Lattice constant c: calculated and measured

ThCr2Si2-type LaIr2Si2. Calculations give 10.38 Å with PBE and 10.25 Å with PBEsol. Measurements give 10.3 Å (ThCr2Si2-type (low-temperature polymorph), 300 K, powder XRD) and 10.248 Å (diffraction).

BeZrSi (P63/mmc). Calculations give 7.249 Å with r2SCAN and 7.152 Å with PBEsol. Experiment gives 7.232 Å (B8_2) and 7.19 Å (filled NiAs type, X-ray diffraction).

rutile NiF2 (P42/mnm). Calculations give 2.991 Å with LDA, 3.041 Å with PBEsol and 3.081 Å with PBE0. Measurements give 3.083 Å (rutile).

AlPO4 (P6422). Calculations give 11.26 Å with r2SCAN. In the lab it is 11.05 Å (high-quartz, high-temperature form).

DyAuGe (P63mc). Calculations give 7.248 Å with PBEsol. In the lab it is 7.287 Å (diffraction) and 7.28 Å (single crystal, 295 K, single-crystal X-ray diffraction).

Fe7Mo6 (R-3m). Calculations give 25.19 Å with LDA. Measurements give 25.716 Å (D8_5), 25.68 Å (D8_5 type), 25.71 Å (μ, X-ray diffraction) and 25.753 Å (diffraction).

CaMnSn (P4/nmm). Calculations give 7.425 Å with r2SCAN. Experiment gives 7.499 Å (diffraction) and 7.507 Å (diffraction).

Mo2N (I41/amd). Calculations give 7.953 Å with HSE06, 7.957 Å with PBEsol and 7.912 Å with LDA. Measurements give 8.06 Å (tetragonal) and 8 Å (diffraction).

Li2BaCd2Ge2 (R-3m). Calculations give 25.81 Å with PBEsol and 26.25 Å with r2SCAN. Experiment gives 26.119 Å (single crystal, 200 K, single-crystal X-ray diffraction).

Tl2CdSnTe4 (I-42m). Calculations give 7.31 Å with PBE. Experiment gives 7.217 Å.

ThCr2Si2-type BaCo2As2. Calculations give 12.42 Å with r2SCAN and 12.58 Å with PBE. In the lab it is 12.67 Å (ThCr2Si2-type body-centred tetragonal, diffraction).

CaCu5 (P6/mmm). Calculations give 4.047 Å with PBE, 3.991 Å with r2SCAN and 3.986 Å with PBEsol. In the lab it is 4.09 Å (CaCu5 type), 4.086 Å (CaCu5 type, at 83.1 at.% Cu), 4.1 Å (CaCu5 type) and 4.08 Å (Zn5Ca type).

SrVO2H (P4/mmm). Calculations give 3.651 Å with r2SCAN and 3.666 Å with HSE06. In the lab it is 3.667 Å (powder) and 3.657 Å.

KBa4Sb3O (I4/mcm). Calculations give 16.68 Å with r2SCAN and 16.76 Å with PBE. Measurements give 16.594 Å.

YCuGe (P63mc). Calculations give 7.191 Å with PBEsol. Measurements give 7.331 Å (polycrystal, powder X-ray diffraction).

MnPtGa (P63/mmc). Calculations give 5.334 Å with PBEsol and 5.247 Å with LDA. Experiment gives 5.576 Å (diffraction), 5.583 Å (single crystal, 300 K, single-crystal X-ray diffraction) and 5.574 Å (300 K, neutron powder diffraction).